Computed values

PdAg8 in I4/mmm; DFT-r2SCAN; spectral reflectance R(λ) at 450 nm 63 %; spectral reflectance R(λ) at 550 nm 74 %; spectral reflectance R(λ) at 633 nm 82 %; spectral reflectance R(λ) at 650 nm 84 %
Cu2HgSnS4 in Pmn21; DFT-HSE06; theoretical Eg 0.74 eV; vs observed: Cu2HgSnS4 (I-42m): band gap 0.9 eV (powder, diffuse reflectance)
Sr4Li2Si4ON8 in P4/mnc, no. 128; DFT-r2SCAN; average Bader charge of Li 0.86 e; average Bader charge of Sr 1.51 e; average Bader charge of Si 3.19 e; average Bader charge of O -1.57 e; average Bader charge of N -2.37 e
LaRh2Sn2 in I4/mmm; DFT-r2SCAN; real permittivity ε′ at 633 nm 3.3; absorptive part ε2 of the complex permittivity for 633 nm light 15
AlEu2SbO7 in Imma, no. 74; DFT-HSE06; theoretical minimum vertical gap between the valence and conduction bands 2.47 eV
AgNiO4 in P-1, no. 2; r²SCAN+U; maximum sphere-projected spin moment 1.62 μB
Rh4Y2Ge3 in Cmce, no. 64; DFT-r2SCAN; CIELAB lightness L* 77; colour parameter a* -2; CIELAB b* 2; C*ab 2
Ca3Ba3As2P4 in P-62m, no. 189; r²SCAN+rVV10; formation energy relative to the convex hull 35 meV per atom; cohesive energy Ec 4.06 eV/atom; density 3.82 g cm⁻³